Task: estimate the DFT (PBEsol) result for Fe5Co3 (space group Im-3m, No. 229).
Answer: volume 11.1 Å³/atom

Q: What does rev-vdW-DF2 give for ordered GeS0.25Se0.5Te0.25 (space group Pm, No. 6) (+3% uniaxial strain along [010])?
A: The mean electron mass is 0.21 m_e.

Q: What does DFT (PBE) give for Al2P3 (space group C2/m)?
A: The volume is 19.8 Å³/atom.

Q: What does PBEsol+D3 give for ordered Cd0.5Zn0.5Te (space group P3m1, No. 156)?
A: The volume is 30.9 Å³/atom.

Q: What does DFT (PBEsol) give for ZnTiH6 (space group Imma, No. 74)?
A: The net moment is 0.05 μB/atom.

Task: estimate the PBE0@PBE result for GaAlO3 (space group R3c, No. 161) (+1.6% uniaxial strain along [0001]).
Answer: calculated smallest direct gap 6.369 eV
Measurements on GaAlO3 (alloy, R-3c) find a band gap of 6.45 eV (film, XPS energy-loss onset).

Task: estimate the r2SCAN meta-GGA result for ordered Zr1.5Hf1.5N4 (space group Imm2, No. 44).
Answer: energy of formation -1.81 eV/atom

Task: estimate the DFT (PBEsol) result for ordered InP0.25As0.25Sb0.5 (space group R3m, No. 160) (+1% biaxial strain in the (0001) plane).
Answer: energy relative to the unstrained cell 1.847 meV/atom and mean in-plane stress, positive in tension 0.960 GPa

Q: What does DFT (PBEsol) give for a 2D form of SrBiTe2F?
A: The energy of formation is -1.54 eV/atom.

Q: What does DFT (PBE) give for ScTaC2 (space group P63/mmc) (+0.5% biaxial strain in the (11-20) plane)?
A: The lattice constant a is 3.236 Å, the lattice constant c is 10.50 Å, the density is 8.751 g/cm³, the mean distance to the nearest neighbour is 2.258 Å, the shortest distance from Sc to its first shell of neighbours is 2.319 Å and the longest distance from Sc to its first shell of neighbours is 2.327 Å.

Q: What does SevenNet-l3i5 (machine-learned potential) give for MgS2 (space group R-3m, No. 166)?
A: The bulk modulus is 54 GPa.

Task: estimate the r2SCAN+rVV10 result for AlB5N4P2 (space group Amm2).
Answer: density of states within about 0.4 eV of the Fermi level 0.097 states/eV per atom

Q: What does PET-OMAD-S (machine-learned potential) give for Li2PtGa (space group F-43m, No. 216)?
A: The bulk modulus is 87 GPa.

Task: estimate the DFT (PBE) result for KFe2S6 (space group Fd-3m, No. 227) (at 8 GPa) (remark: not the ground state).
Answer: volume 17.9 Å³/atom

Task: estimate the DFT-LDA result for NiPtAu2 (space group P-6m2) (on the lattice of PdPtAu2).
Answer: mean distance to the nearest neighbour 2.717 Å and mean distance from the Ni site to its 12 nearest neighbours 2.735 Å

Task: estimate the DFT (PBEsol) result for Mg2BiVN4 (space group I-4m2) (on the lattice of Mg2BiNbN4).
Answer: density of states at the Fermi level 0.332 states/eV per atom

Task: estimate the DFT (PBEsol) result for SrMnCoAs2 (space group I-4m2, No. 119) (+1.6% biaxial strain in the (001) plane) (remark: doubtful).
Answer: energy relative to the unstrained cell -0.316 meV/atom

Task: estimate the DFT (PBE) result for HfSi3O8 (space group C2, No. 5) (+1.6% uniaxial strain along [001]).
Answer: volume 18.6 Å³/atom

Task: estimate the DFT (PBE) result for stage-1 RbC8 (at 8 GPa) (remark: doubtful).
Answer: density of states within about 0.4 eV of the Fermi level 0.174 states/eV per atom

Q: What does PET-OMAD-S (machine-learned potential) give for InGa2NAs2 (space group P3m1, No. 156)?
A: The elastic constant C44 is 30.43 GPa, the Poisson's ratio (Hill average) is 0.369 and the Vickers hardness (empirical estimate) is 3.150 GPa.

Task: estimate the PET-OMat-S (machine-learned potential) result for Ga2AlB3N6 (space group P3m1, No. 156).
Answer: volume 8.6 Å³/atom

Task: estimate the GW (G0W0@LDA) result for HfSSe (space group P2/m, No. 10) (+1.5% biaxial strain in the (100) plane).
Answer: calculated smallest direct gap 1.331 eV

Q: What does DFT (PBEsol) give for ordered Sn0.25Ge0.25Si0.5O2 (space group Imm2, No. 44) (+2.4% biaxial strain in the (100) plane, other dimensions held) (remark: doubtful)?
A: The energy relative to the unstrained cell is 20.61 meV/atom.

Q: What does DFT (PBE) give for Ag5LiF6 (space group P-3m1, No. 164)?
A: The volume is 13.8 Å³/atom.

Task: estimate the MACE-MPA-0+D3(BJ) (machine-learned potential) result for In3GaTe4 (space group P3m1) (remark: without LO-TO splitting).
Answer: top optical phonon 228 cm-1

Q: What does PW91 give for MnFeCo3Pd3 (space group Pmmm)?
A: The net moment is 1.41 μB/atom.

Q: What does DFT (PBEsol) give for CsCl-type MgPd (space group Pm-3m)?
A: The bulk modulus is 106 GPa.

Q: What does PBE0@PBE give for AlBN2 (space group P3m1, No. 156) (at 16 GPa)?
A: The calculated band gap is 6.10 eV.

Task: estimate the PET-MAD-S 1.6 (machine-learned potential) result for ordered In0.8Al0.2N (space group R3m, No. 160).
Answer: bulk modulus 148 GPa

Task: estimate the SevenNet-0 (machine-learned potential) result for ordered Mg0.5Zn0.5O (space group C2/m, No. 12) (at 7.5 GPa).
Answer: volume 9.5 Å³/atom

Q: What does PBE+D3(BJ) give for W2Mo2S3Se5 (space group P3m1) (remark: without LO-TO splitting)?
A: The top optical phonon is 436 cm-1.

Q: What does GW (G0W0@PBEsol) give for InAgSi2O6 (space group I-42m) (at 12 GPa)?
A: The calculated band gap is 1.92 eV.